First-principles data

CuYTe<sub>2</sub> (No. 156), biaxially strained by +1.2% in the (10-10) plane by PET-MAD-S 1.6+D3(BJ) (machine-learned potential) → lowest optical phonon at the zone centre (negative if imaginary) 71.60 cm⁻¹
ScBi<sub>2</sub>AlO<sub>6</sub> (R3), +3% biaxial strain in the (0001) plane by SCAN → energy relative to the unstrained cell 22.15 meV/atom, mean in-plane stress, positive in tension 9.418 GPa
Sn<sub>2</sub>MoNbS<sub>8</sub> (No. 25), biaxially strained by +2.25% in the (010) plane by PBE+D3(BJ) → lattice constant a 3.491 Å, lattice constant b 11.47 Å, lattice constant c 6.310 Å, density 4.487 g/cm³, mean distance to the nearest neighbour 2.480 Å, shortest distance from Nb to its first shell of neighbours 2.471 Å
wurtzite GaAs (No. 186), +2.4% uniaxial strain parallel to [0001] by AM05 (remark: without LO-TO splitting) → top optical phonon 265 cm⁻¹ [measured: GaAs (P63mc): highest zone-centre phonon 267 cm⁻¹ (nanostructure, Raman scattering at room temperature)]
ordered Sn<sub>0.5</sub>Si<sub>0.5</sub>O<sub>2</sub> (No. 51) by SevenNet-l3i5 (machine-learned potential) → lowest optical phonon at the zone centre (negative if imaginary) -171.8 cm⁻¹
Cd<sub>2</sub>Mg<sub>2</sub>Se<sub>3</sub>Te (No. 156) by DFT (PBEsol) → computed band gap 0.89 eV
ZnTe (P63/mmc) by PET-MAD-S 1.6 (machine-learned potential) → volume 23.9 Å³ per atom [measured: ZnTe (F-43m): volume 28.22 Å³/atom (diffraction)]
InY<sub>2</sub>N<sub>3</sub> (No. 164), -1% uniaxial strain parallel to [0001] by DFT (LDA) → computed band gap 0.59 eV
MgSnN2 (P3m1) by SCAN (remark: doubtful: it includes the strain energy of another functional's geometry) → energy of formation -0.34 eV per atom
InYN<sub>2</sub> (No. 166) by DFT (PBE) → elastic constant C13 80.99 GPa, elastic constant C33 284.4 GPa, elastic constant C44 60.90 GPa, Poisson's ratio (Hill average) 0.290, longitudinal speed of sound in a polycrystal 6.097 km/s, transverse speed of sound in a polycrystal 3.315 km/s
Zr<sub>2</sub>CN (No. 62) by SCAN (remark: doubtful: it includes the strain energy of another functional's geometry) → energy of formation -1.38 eV per atom
2H-Si<sub>0.5</sub>Ge<sub>0.5</sub> by DFT (PBEsol) → computed smallest direct gap 0.375 eV